PET-OMat-S (machine-learned potential) predicts that SnPbSe2 (R-3m) has an elastic constant C44 of 38.39 GPa.

GGA-PBE predicts that Ga2AsSb (P3m1) (remark: doubtful) has an elastic constant C44 of 26.58 GPa, a Hill-averaged Poisson ratio of 0.236, a Vickers hardness predicted by an empirical model of 4.926 GPa, a polycrystalline P-wave velocity of 4.263 km/s, a transverse elastic wave velocity in the polycrystal of 2.506 km/s and a Debye temperature from elastic wave velocities of 276.1 K.

CHGNet 0.3.0 (machine-learned potential) predicts that MnVSr2O6 (P4/mmm) has an elastic constant C44 of 67.52 GPa, a Hill-averaged Poisson ratio of 0.301, a polycrystalline P-wave velocity of 6.312 km/s, a transverse elastic wave velocity in the polycrystal of 3.365 km/s and a Debye temperature from elastic wave velocities of 489.6 K.

SevenNet-l3i5 (machine-learned potential) predicts that PtSi5C5Sn (P3m1) has an elastic constant C44 of 51.76 GPa, a Hill-averaged Poisson ratio of 0.319, a polycrystalline P-wave velocity of 7.037 km/s, a transverse elastic wave velocity in the polycrystal of 3.626 km/s and a Debye temperature from elastic wave velocities of 518.9 K.

PBE+D3 predicts that ordered In0.5Al0.5Bi (R3m) has an elastic constant C44 of 16.41 GPa, a Hill-averaged Poisson ratio of 0.297, a polycrystalline P-wave velocity of 3.118 km/s, a transverse elastic wave velocity in the polycrystal of 1.676 km/s and a Debye temperature from elastic wave velocities of 168.7 K.

GGA-PBE gives AlZnAu (F-43m) an elastic constant C44 of 19.96 GPa, a Hill-averaged Poisson ratio of 0.422, a polycrystalline P-wave velocity of 3.614 km/s, a transverse elastic wave velocity in the polycrystal of 1.325 km/s and a Debye temperature from elastic wave velocities of 168.7 K.

BKS (force field) gives alpha-cristobalite silica (P41212) an elastic constant C44 of 71.51 GPa. Experimentally, SiO2 (P41212) has a C44 of 67.2 GPa (single crystal, Brillouin scattering).

PET-MAD-S 1.6 (machine-learned potential) predicts that CuLiIBr (R3m) has an elastic constant C44 of 5.80 GPa.

GGA-PBE gives platinum an elastic constant C44 of 79.67 GPa, a Hill-averaged Poisson ratio of 0.381, a polycrystalline P-wave velocity of 4.045 km/s, a transverse elastic wave velocity in the polycrystal of 1.776 km/s and a Debye temperature from elastic wave velocities of 238.7 K. In experiments on Pt (Fm-3m), the C44 is 76.5 GPa (single crystal, 300 K), the Poisson's ratio is 0.39 (fcc, 293 K), the longitudinal speed of sound is 3.96 km/s (298 K), the transverse speed of sound is 1.67 km/s (298 K) and the Debye temperature is 240 K (fcc).

MACE-MPA-0 (machine-learned potential) predicts that CuPt4Ta2Ti3 (P4mm) has an elastic constant C44 of 100.2 GPa, a Hill-averaged Poisson ratio of 0.331, a polycrystalline P-wave velocity of 4.540 km/s, a transverse elastic wave velocity in the polycrystal of 2.282 km/s and a Debye temperature from elastic wave velocities of 304.7 K.

PET-OMat-S (machine-learned potential) predicts that Re3P (I-42m) has an elastic constant C44 of 71.02 GPa.

MACE-MPA-0 (machine-learned potential) predicts that SnTaBa2O6 (P4/mmm) has an elastic constant C44 of 60.29 GPa, a Hill-averaged Poisson ratio of 0.227, a polycrystalline P-wave velocity of 4.972 km/s, a transverse elastic wave velocity in the polycrystal of 2.953 km/s and a Debye temperature from elastic wave velocities of 391.9 K.

PET-MAD-S 1.6 (machine-learned potential) gives Al2GaIn2N5 (R3m) an elastic constant C44 of 68.32 GPa.

PET-OMat-S (machine-learned potential) gives Mo2Ti2CN3 (P3m1) an elastic constant C44 of 162.5 GPa, a Hill-averaged Poisson ratio of 0.250, a polycrystalline P-wave velocity of 8.521 km/s, a transverse elastic wave velocity in the polycrystal of 4.918 km/s and a Debye temperature from elastic wave velocities of 753.2 K.

MACE-MPA-0 (machine-learned potential) gives ZrTiMg2O6 (R3) an elastic constant C44 of 68.58 GPa, a Hill-averaged Poisson ratio of 0.279, a polycrystalline P-wave velocity of 7.692 km/s, a transverse elastic wave velocity in the polycrystal of 4.256 km/s and a Debye temperature from elastic wave velocities of 628.7 K.

MACE-MPA-0 (machine-learned potential) gives ordered Sn0.8125Si0.1875 (P3m1) an elastic constant C44 of 10.55 GPa.

PET-OMAD-S (machine-learned potential) gives ZrNb2MoN4 (P-3m1) an elastic constant C44 of 180.4 GPa, a Hill-averaged Poisson ratio of 0.263, a polycrystalline P-wave velocity of 7.863 km/s, a transverse elastic wave velocity in the polycrystal of 4.457 km/s and a Debye temperature from elastic wave velocities of 668.1 K.

SevenNet-l3i5 (machine-learned potential) predicts that Al2PAs (R3m) has an elastic constant C44 of 30.84 GPa, a Hill-averaged Poisson ratio of 0.301, a Vickers hardness predicted by an empirical model of 5.381 GPa, a polycrystalline P-wave velocity of 6.438 km/s, a transverse elastic wave velocity in the polycrystal of 3.438 km/s and a Debye temperature from elastic wave velocities of 408.0 K.

SevenNet-l3i5+D3(BJ) (machine-learned potential) predicts that ordered Hg0.5Mg0.5Se (P63mc) has an elastic constant C44 of 10.77 GPa, a Hill-averaged Poisson ratio of 0.367, a polycrystalline P-wave velocity of 3.316 km/s, a transverse elastic wave velocity in the polycrystal of 1.518 km/s and a Debye temperature from elastic wave velocities of 168.0 K.

LDA predicts that wurtzite indium arsenide (P63mc) (remark: doubtful) has an elastic constant C44 of 21.99 GPa, a Hill-averaged Poisson ratio of 0.313, a Vickers hardness predicted by an empirical model of 3.862 GPa, a polycrystalline P-wave velocity of 4.076 km/s, a transverse elastic wave velocity in the polycrystal of 2.125 km/s and a Debye temperature from elastic wave velocities of 233.6 K. In experiments on InAs (F-43m), the Poisson's ratio is 0.28 (polycrystal), the Knoop hardness is 380 kgf/mm² (25 g load, orientation-dependent), the longitudinal speed of sound is 4.35 km/s and the transverse speed of sound is 2.35 km/s. In experiments on InAs (zincblende, F-43m), the Debye temperature is 251 K (0 K, from elastic constants).

PET-MAD-S 1.6 (machine-learned potential) gives Sn2TiN4 (I-42d) an elastic constant C44 of 72.90 GPa and a Hill-averaged Poisson ratio of 0.345.

revPBE predicts that YSc2N3 (P-3m1) has an elastic constant C44 of 126.8 GPa, a Hill-averaged Poisson ratio of 0.194, a polycrystalline P-wave velocity of 8.537 km/s, a transverse elastic wave velocity in the polycrystal of 5.261 km/s and a Debye temperature from elastic wave velocities of 739.0 K.

SevenNet-0+D3(BJ) (machine-learned potential) gives AlGa3In2N6 (P3m1) an elastic constant C44 of 63.37 GPa, a Hill-averaged Poisson ratio of 0.311, a Vickers hardness predicted by an empirical model of 11.04 GPa, a polycrystalline P-wave velocity of 6.658 km/s, a transverse elastic wave velocity in the polycrystal of 3.488 km/s and a Debye temperature from elastic wave velocities of 498.3 K.

SevenNet-0 (machine-learned potential) gives YLuO3 (P3m1) an elastic constant C44 of 73.57 GPa, a Hill-averaged Poisson ratio of 0.392, a polycrystalline P-wave velocity of 5.067 km/s, a transverse elastic wave velocity in the polycrystal of 2.139 km/s and a Debye temperature from elastic wave velocities of 303.8 K.

PET-MAD-S 1.6 (machine-learned potential) predicts that wurtzite mercury sulfide (P63mc) has an elastic constant C44 of 10.44 GPa, a Hill-averaged Poisson ratio of 0.390, a polycrystalline P-wave velocity of 3.104 km/s, a transverse elastic wave velocity in the polycrystal of 1.318 km/s and a Debye temperature from elastic wave velocities of 149.4 K. When HgS (cinnabar, P3121) is measured, the longitudinal speed of sound is 2.4 km/s and the transverse speed of sound is 1.27 km/s. When HgS (phase not stated) is measured, the Debye temperature is 152 K (calorimetric, extrapolated to 0 K).

revPBE gives Ir3Ta (Pm-3m) (using the ZrIr3 cell parameters) an elastic constant C44 of 211.8 GPa, a Hill-averaged Poisson ratio of 0.216, a polycrystalline P-wave velocity of 4.996 km/s, a transverse elastic wave velocity in the polycrystal of 3.006 km/s and a Debye temperature from elastic wave velocities of 393.8 K.

PET-OMAD-S (machine-learned potential) gives Pb3C2Ge (P3m1) an elastic constant C44 of 20.71 GPa.

GGA-PBEsol predicts that Hg3STe2 (P3m1) (remark: doubtful) has an elastic constant C44 of 11.73 GPa, a Hill-averaged Poisson ratio of 0.374, a polycrystalline P-wave velocity of 2.783 km/s, a transverse elastic wave velocity in the polycrystal of 1.249 km/s and a Debye temperature from elastic wave velocities of 132.8 K.

PET-OMat-S (machine-learned potential) predicts that ZnGeTe2 (P4/mmm) has an elastic constant C44 of 21.67 GPa, a Hill-averaged Poisson ratio of 0.256, a polycrystalline P-wave velocity of 3.556 km/s, a transverse elastic wave velocity in the polycrystal of 2.037 km/s and a Debye temperature from elastic wave velocities of 228.8 K.

PET-MAD-S 1.6 (machine-learned potential) predicts that CsGeClI2 (P4/mmm) has an elastic constant C44 of 11.30 GPa, a Hill-averaged Poisson ratio of 0.259, a polycrystalline P-wave velocity of 2.943 km/s, a transverse elastic wave velocity in the polycrystal of 1.679 km/s and a Debye temperature from elastic wave velocities of 165.8 K.

rigid-ion Morse (force field) gives AlFeO3 (R32) (remark: not the ground state) an elastic constant C44 of 121.3 GPa.

GGA-PBE predicts that half-Heusler FeTaSb (F-43m) has an elastic constant C44 of 77.50 GPa, a Hill-averaged Poisson ratio of 0.281, a polycrystalline P-wave velocity of 5.121 km/s, a transverse elastic wave velocity in the polycrystal of 2.826 km/s and a Debye temperature from elastic wave velocities of 360.4 K.